Calculated properties

Crystal & Symmetry & Case & Functional & Remark & ΔE$_{f}$ [eV per atom] & measured \\
\hline
Ba$_{4}$Mo$_{2}$SO$_{7}$ & No. 12 & - & r²SCAN & - & -2.42 & - \\
Sr$_{2}$SH$_{2}$ & No. 164 & - & HSE06 & - & -1.26 & - \\
TaMo$_{2}$BC & No. 26 & - & LDA & doubtful: it includes the strain energy of another functional's geometry & -0.14 & - \\
MnCo$_{3}$Ga$_{2}$ & No. 164 & - & PBEsol & - & -0.28 & - \\
TiTa$_{2}$NiSi$_{4}$ & No. 25 & - & PET-OMat-S (machine-learned potential) & - & -0.31 & - \\
C$_{7}$H$_{6}$N$_{4}$Te$_{3}$ & No. 2 & - & LDA & doubtful: it includes the strain energy of another functional's geometry & 0.12 & - \\
VAu$_{6}$Cu & No. 123 & - & PBEsol & - & 0.03 & - \\
FeRhPd$_{2}$ & No. 123 & - & PBEsol & - & -0.01 & - \\
HfCuGa$_{2}$ & No. 63 & - & r2SCAN+rVV10 & doubtful: it includes the strain energy of another functional's geometry & -0.38 & - \\
SrPdNiBiSb & No. 129 & - & SCAN & doubtful: it includes the strain energy of another functional's geometry & -0.64 & - \\
TlMgSbBr$_{6}$ & No. 149 & - & HSE06 & - & -1.10 & - \\
BaZnInGa$_{2}$ & No. 44 & - & r2SCAN+SOC & - & -0.45 & - \\
Pt$_{5}$Rh$_{2}$Al$_{7}$ & No. 65 & - & BLYP & doubtful: it includes the strain energy of another functional's geometry & -0.91 & - \\
Mg$_{4}$Zn$_{3}$O$_{7}$ & No. 166 & R$\bar{3}$m site ordering, fraction of unlike pairs = 14% & BLYP & - & -2.30 & - \\
Mn$_{2}$Ni$_{2}$Al$_{7}$ & No. 12 & - & r²SCAN & doubtful: the cells may be in different spin or electronic states, so their differences needn't come from the stated change & -0.32 & - \\
PdNi$_{5}$B$_{2}$ & No. 71 & - & r²SCAN & - & -0.15 & - \\
L12 triiron aluminide & No. 221 & - & HSE06 & doubtful: it includes the strain energy of another functional's geometry & -0.10 & Fe3Al (Fm-3m): formation enthalpy = -78 kJ/mol (assessed experimental data) \\
C7H6N4Se & P-1 & - & vdW-DF-C09 & doubtful: it includes the strain energy of another functional's geometry & 0.16 & - \\
CdZn$_{2}$Te$_{3}$ & No. 156 & - & r²SCAN & - & -0.55 & - \\
ZrSi3 & Pm-3m & - & LDA & - & -0.23 & - \\
CdHg4S3Te2 & Imm2 & - & WC & - & -0.31 & - \\
Pt$_{16}$BiAs & No. 12 & - & PET-OMat-S (machine-learned potential) & - & 0.00 & - \\
Sb$_{4}$Se$_{3}$ & No. 166 & - & vdW-DF-cx & doubtful: it includes the strain energy of another functional's geometry & -0.21 & - \\
MoCu$_{3}$ & No. 59 & - & WC & doubtful: it includes the strain energy of another functional's geometry & 0.34 & - \\